DFT results

Q: What does r²SCAN give for GeHgS2 (space group P-3m1)?
A: The density ρ is 6.109 g/cm³, the mean nearest-neighbour distance is 2.660 Å, the cell length a is 3.415 Å, the unit-cell edge length c is 9.079 Å and the avg. NN distance at the Ge site (6 neighbors) is 2.409 Å.

Task: estimate the r²SCAN result for Sc2InGaN4 (space group P2/m).
Answer: density ρ 6.112 g/cm³, mean nearest-neighbour distance 2.218 Å, cell length a 5.405 Å, cell parameter along the b axis 3.194 Å, unit-cell edge length c 5.527 Å and interaxial angle β in the conventional cell 109.8 deg

Q: What does HSE06 give for CsLiMgTe2 (space group C2/m)?
A: The density ρ is 3.969 g/cm³, the mean nearest-neighbour distance is 2.996 Å, the cell length a is 15.03 Å, the cell parameter along the b axis is 4.654 Å, the unit-cell edge length c is 11.65 Å and the interaxial angle β in the conventional cell is 120.5 deg.

Task: estimate the r²SCAN result for CaZn3Ge (space group P4mm).
Answer: density ρ 5.532 g/cm³, mean nearest-neighbour distance 2.638 Å, cell length a 4.090 Å, unit-cell edge length c 5.542 Å and mean distance between the Zn site and its first-shell neighbors 2.708 Å

Task: estimate the r²SCAN result for Hf2Nb7 (space group C2/m).
Answer: density ρ 9.855 g/cm³, mean nearest-neighbour distance 2.825 Å, cell length a 13.78 Å, cell parameter along the b axis 4.737 Å, unit-cell edge length c 5.583 Å and interaxial angle β in the conventional cell 111.3 deg

Q: What does r²SCAN give for Rh2GaGe (space group Fm-3m)?
A: The density ρ is 10.42 g/cm³, the mean nearest-neighbour distance is 2.622 Å, the cell length a is 6.055 Å and the avg. NN distance at the Rh site (8 neighbors) is 2.622 Å.

Q: What does HSE06 give for CsCdP (space group P6_3/mmc)?
A: The density ρ is 4.634 g/cm³, the mean nearest-neighbour distance is 2.999 Å, the cell length a is 4.441 Å, the unit-cell edge length c is 11.59 Å and the avg. NN distance at the Cs site (12 neighbors) is 3.870 Å.

Task: estimate the GGA-PBEsol result for Co5Al4Si (space group P4/mmm).
Answer: density ρ 6.454 g/cm³, mean nearest-neighbour distance 2.413 Å, cell length a 2.802 Å, unit-cell edge length c 14.12 Å and mean distance between the Co site and its first-shell neighbors 2.514 Å

Task: estimate the GGA-PBEsol result for MgHg2O3 (space group Immm).
Answer: density ρ 10.20 g/cm³, cell length a 3.286 Å and avg. NN distance at the Hg site (6 neighbors) 2.438 Å

Q: What does HSE06 give for HgCd3Te4 (space group Pmm2)?
A: The density ρ is 6.157 g/cm³, the mean nearest-neighbour distance is 2.841 Å, the cell length a is 4.643 Å, the cell parameter along the b axis is 9.280 Å, the unit-cell edge length c is 6.562 Å and the average distance from Cd to its 4 nearest neighbors is 2.842 Å.

Q: What does r²SCAN give for Cd2Hg4SeS5 (space group Cm)?
A: The density ρ is 6.642 g/cm³, the mean nearest-neighbour distance is 2.560 Å, the cell length a is 7.295 Å, the cell parameter along the b axis is 12.63 Å, the unit-cell edge length c is 6.875 Å and the interaxial angle β in the conventional cell is 90.01 deg.

When GaCl3 (triclinic, P-1) at ambient pressure is measured, the density is 2.47 g/cm³.
Q: What does r²SCAN+D3(BJ) give for GaCl3 (space group P-1) (at 3 GPa)?
A: The density ρ is 3.224 g/cm³ and the volumetric strain is -21.68 %.

Task: estimate the r²SCAN result for NbNi2Si2 (space group P4/mbm).
Answer: density ρ 7.177 g/cm³, mean nearest-neighbour distance 2.431 Å, cell length a 6.862 Å, unit-cell edge length c 2.618 Å and avg. NN distance at the Nb site (14 neighbors) 2.806 Å

Q: What does GGA-PBEsol give for Lu3Al (space group Pm-3m)?
A: The density ρ is 9.592 g/cm³, the mean nearest-neighbour distance is 3.233 Å, the cell length a is 4.572 Å and the avg. NN distance at the Lu site (12 neighbors) is 3.233 Å.

Q: What does r²SCAN+rVV10 give for SnMgSe2 (space group P6_3mc)?
A: The density ρ is 4.439 g/cm³, the mean nearest-neighbour distance is 2.632 Å, the cell length a is 4.115 Å, the unit-cell edge length c is 15.36 Å and the avg. NN distance at the Mg site (3 neighbors) is 2.539 Å.

Q: What does HSE06 give for RbPbI3 (rubidium lead triiodide) (space group I4/mcm)?
A: The density ρ is 4.625 g/cm³, the mean nearest-neighbour distance is 3.334 Å, the cell length a is 8.695 Å, the unit-cell edge length c is 12.79 Å and the avg. NN distance at the Rb site (8 neighbors) is 4.100 Å.

As measured, SrCN2 (R-3m) has a = 3.973, c = 15.028 Å (293 K, diffraction).
Q: What does GGA-PBEsol give for β-strontium cyanamide?
A: The density ρ is 3.130 g/cm³, the mean nearest-neighbour distance is 1.580 Å, the cell length a is 3.946 Å, the unit-cell edge length c is 15.07 Å and the average distance from Sr to its 6 nearest neighbors is 2.610 Å.

Task: estimate the r²SCAN result for Cd4Sn2SeTe5 (space group P3m1).
Answer: density ρ 6.809 g/cm³, mean nearest-neighbour distance 3.021 Å, cell length a 4.334 Å, unit-cell edge length c 21.04 Å and avg. NN distance at the Cd site (6 neighbors) 3.031 Å

Experiment gives BaO2 (tetragonal, I4/mmm) a density of 5.43 g/cm³.
Task: estimate the r²SCAN result for BaO2 (barium peroxide) (space group Pa-3).
Answer: density ρ 4.925 g/cm³, mean nearest-neighbour distance 1.899 Å, cell length a 6.112 Å and avg. NN distance at the Ba site (6 neighbors) 2.693 Å

Task: estimate the r²SCAN result for RhCuAl6 (space group P4/mmm).
Answer: density ρ 4.716 g/cm³, mean nearest-neighbour distance 2.717 Å, cell length a 5.458 Å, unit-cell edge length c 3.881 Å and avg. NN distance at the Rh site (12 neighbors) 2.741 Å

Task: estimate the r²SCAN result for CaPdO3 (space group Cmcm).
Answer: density ρ 5.729 g/cm³, mean nearest-neighbour distance 2.072 Å, cell length a 3.102 Å, cell parameter along the b axis 9.845 Å, unit-cell edge length c 7.383 Å and avg. NN distance at the Pd site (6 neighbors) 2.025 Å

Task: estimate the GGA-PBEsol result for HfCrPt4 (space group Pmmm) (remark: not the ground state).
Answer: density ρ 18.29 g/cm³, mean nearest-neighbour distance 2.728 Å, cell length a 2.864 Å, cell parameter along the b axis 3.780 Å, unit-cell edge length c 8.476 Å and avg. NN distance at the Cr site (12 neighbors) 2.752 Å

Q: What does r²SCAN give for La4Ga3Si5 (space group Cm)?
A: The density ρ is 5.591 g/cm³, the mean nearest-neighbour distance is 2.649 Å, the cell length a is 9.040 Å, the cell parameter along the b axis is 8.308 Å, the unit-cell edge length c is 8.464 Å and the interaxial angle β in the conventional cell is 122.2 deg.

Task: estimate the r²SCAN result for Mg2SiS4 (space group I-42m).
Answer: density ρ 2.076 g/cm³, mean nearest-neighbour distance 2.222 Å, cell length a 5.916 Å, unit-cell edge length c 9.369 Å and avg. NN distance at the Mg site (4 neighbors) 2.458 Å